1. Li₄BiCr₃O₈ (R3̄m): r2SCAN meta-GGA net magnetic moment 0.56 μB/atom
2. PbRu2ZrO6 (P4/mmm): BLYP net magnetic moment 0.12 μB/atom
3. trilayer nickelate La438, -1% biaxial strain in the (001) plane: revPBE net magnetic moment 0.11 μB/atom
4. Heusler TiCo₂Sn (Fm3̄m), at 1.5 GPa: DFT (PBEsol) net magnetic moment 0.50 μB/atom; vs experimental value: TiCo2Sn (L2_1 Heusler, Fm-3m) at ambient pressure: saturation moment per atom 0.4925 μB (5 K, SQUID magnetometry)
5. VMnFe4 (P-6m2): DFT (PBE) (remark: doubtful) net magnetic moment 1.14 μB/atom
6. Cr₃SnO (P4̄m2): r2SCAN meta-GGA net magnetic moment 0.00 μB/atom
7. TiCo₂Al (P4/mmm), -1.5% uniaxial strain along [001]: DFT (PBEsol) net magnetic moment 0.15 μB/atom; vs experimental value: unstrained TiCo2Al (L2_1, Fm-3m): saturation moment per atom 0.175 μB
8. Sr2LuV3O8 (P4mm): PBE+U net magnetic moment 0.00 μB/atom
9. MnCdTe₂ (R3m), spins alternating (0001) planes: DFT (PBEsol) net magnetic moment 0.00 μB/atom
10. hcp nickel: revPBE net magnetic moment 0.68 μB/atom; vs experimental value: Ni (fcc, Fm-3m): saturation moment per atom 0.606 μB (0 K)
11. Mn₃NiCu₂Al₆ (P2/m): DFT (PBEsol) net magnetic moment 0.53 μB/atom
12. Mo2Co3Pt3 (Pmmm): r2SCAN meta-GGA net magnetic moment 0.61 μB/atom
13. Sr5Co2Cr3O14 (P1): r2SCAN meta-GGA net magnetic moment 0.25 μB/atom
14. Zn2Fe3NiO8 (R-3m): PBE+U net magnetic moment 1.14 μB/atom
15. PtPdVSi (Pmc21): LAK net magnetic moment 0.59 μB/atom
16. Li₂GeVO₄ (Pmn2₁): PBE+U net magnetic moment 0.00 μB/atom
17. Fe₉Co₅Ni₂ (P4/mmm), -2.4% uniaxial strain along [100]: DFT (PBEsol) net magnetic moment 2.13 μB/atom
18. FePt₂Ni (P3m1): LAK net magnetic moment 1.09 μB/atom
19. Mn₂FeZnC (P4/mmm), +0.8% uniaxial strain along [001]: DFT (PBE) net magnetic moment 1.21 μB/atom
20. Mo4AlS8 (F-43m), +0.75% biaxial strain in the (001) plane: DFT (PBE) net magnetic moment 0.00 μB/atom
21. orthorhombic chromium vanadate (Cmcm), -1.5% uniaxial strain along [001]: SCAN net magnetic moment 0.50 μB/atom
22. LiMnAs (P4/nmm): DFT (PBE) net magnetic moment 0.51 μB/atom
23. ilmenite-type SnMnO₃: revPBE net magnetic moment 0.00 μB/atom
24. iron monostannide (FeSn) (P6/mmm), on the lattice of FeGe: DFT (PBE) net magnetic moment 0.62 μB/atom
25. MnSnNBi (P3m1): DFT (PBEsol) (remark: not the ground state) net magnetic moment 0.97 μB/atom
26. Cr₂PBr₂I (Pmm2), spins ferromagnetic: DFT-LDA net magnetic moment 1.00 μB/atom
27. VSnSe4, sheet, -1% uniaxial strain in its plane, at right angles to a shortest lattice vector: r2SCAN meta-GGA (remark: doubtful) net magnetic moment 0.17 μB/atom
28. Ca₃InFeO₆ (R3̄c): r2SCAN meta-GGA net magnetic moment 0.00 μB/atom
29. FeNiO₃ (R3̄), -1% biaxial strain in the (10-10) plane: DFT (PBE) net magnetic moment 0.00 μB/atom
30. CuAlCr4S8 (F-43m), at 12 GPa: DFT (PBE) net magnetic moment 0.85 μB/atom
31. Zr₂Fe₃Ga (P6₃/mmc): DFT (PBE) net magnetic moment 0.60 μB/atom
32. TiTaO₄ (Cmmm), +1% biaxial strain in the (100) plane: DFT-LDA net magnetic moment 0.06 μB/atom